compound & space group & system & theory & remark & result & experiment \\
\hline
Cs2KTlF4 & Cm & - & DFT (r2SCAN) & - & formation energy -2.60 eV per atom & - \\
Pt2Pd2Cd & Immm & - & hybrid DFT (HSE06) & - & volume 15.8 Å³ per atom & - \\
ZnAl2GeO6 & R3 & - & DFT (r2SCAN) & - & lowest optical phonon at the zone centre (negative if imaginary) 138.2 cm⁻¹; mean electronic relative permittivity 3.550; long-wavelength refractive index (mean over directions) 1.884; birefringence (extraordinary less ordinary index) -0.028 & - \\
Cu2Pt3 & P-3m1 & - & DFT (PBEsol) & - & formation energy 0.17 eV per atom & - \\
epsilon-InSe & P-6m2 & +0.5% uniaxial strain along [11-20] & r²SCAN+rVV10 & - & volume 29.5 Å³ per atom & - \\
ZrMoTiTe6 & R3 & - & r²SCAN+rVV10 & doubtful: the cell and its end members may not have kept one structure & energy of mixing from Mo2TiTe6 and Zr2TiTe6 in the R-3 structure 2.701 meV/atom & - \\
MgScPtAu & F-43m & - & PET-OMAD-S (machine-learned potential) & - & longitudinal speed of sound in a polycrystal 3.840 km/s; transverse speed of sound in a polycrystal 1.809 km/s; elastic Debye temperature 235.1 K & - \\
Cd8S2Te3Se3 & P1 & - & vdW-DF-C09 & - & energy of mixing from Cd4SSe3 and Cd4STe3 in the Pmn21 structure 4.042 meV/atom & - \\
CuC2N3 & Cmcm & - & rev-vdW-DF2 & - & volume 13.4 Å³ per atom & - \\
Ga2SbAs & Cm & - & TPSSh & doubtful: it includes the strain energy of another functional's geometry & energy of mixing from GaAs and GaSb in the P63mc structure 32.80 meV/atom & - \\
Ta3VRh4 & I4/mmm & - & DFT (r2SCAN) & - & density 13.82 g/cm³; mean distance to the nearest neighbour 2.751 Å; lattice constant a 5.652 Å; lattice constant c 7.565 Å; mean distance from V to its 12 nearest neighbours 2.776 Å; mean distance from Ta to its 12 nearest neighbours 2.776 Å & - \\
SiGe4C & P3m1 & [1-100] axis strained uniaxially by +2.25% & hybrid DFT (HSE06) & - & lowest optical phonon at the zone centre (negative if imaginary) 68.87 cm⁻¹ & - \\
Nb3W3Mo3Mn2Fe & Imm2 & - & hybrid DFT (HSE06) & doubtful & net magnetic moment 0.47 μB per atom & - \\
CsHO & Cmc21 & +3% biaxial strain in the (001) plane, other dimensions held & DD-r²SCANH & - & theoretical band gap 7.31 eV & - \\
CaFe3ZnAl & P2/m & - & DFT (r2SCAN) & - & mean distance from the Fe site to its first shell of neighbours 2.723 Å & - \\
Mn3Co4Ge & I4/mmm & (100)-plane biaxial strain: +1.6% & DFT (r2SCAN) & - & density of states within about 0.2 eV of the Fermi level 0.633 states/eV per atom; spin polarisation near the Fermi level 72.48 %; largest spin moment on one atom 3.185 μB; energy relative to the unstrained cell 7.272 meV/atom; mean in-plane stress, positive in tension 5.999 GPa & - \\
InGaN2 & P-4m2 & at 5 gigapascals & B3PW91 & - & theoretical band gap 1.84 eV & In0.5Ga0.5N (alloy, wurtzite, P63mc): band gap = 1.75 eV (film, 295 K, optical absorption) \\
Al4NAs2Bi & I-4 & - & MS-PBEl & doubtful: it includes the strain energy of another functional's geometry & formation energy -0.36 eV per atom & - \\
K2MgZnAs2 & P-4m2 & - & DFT (PBEsol) & - & formation energy -0.56 eV per atom & - \\
Zr4Hf4SiGe3 & I4mm & - & PET-MAD-S 1.6 (machine-learned potential) & - & volume 20.0 Å³ per atom & - \\
2H-MoTe2 & P63/mmc & +2.25% uniaxial strain along [1-100] & hybrid DFT (HSE06) & - & theoretical band gap 1.06 eV & unstrained MoTe2 (2H, P63/mmc): band gap = 0.86 eV (300 K, near-infrared transmission in diamond anvil cell) \\
Ga2SnTe & I-42d & - & GAM & - & formation energy -0.14 eV per atom & - \\
HgZn4SSe4 & R3m & - & PET-OMat-S (machine-learned potential) & - & bulk modulus 54 GPa & - \\
Co4Zn & I4/m & at 4 gigapascals & DFT (r2SCAN) & - & volume 11.0 Å³ per atom & - \\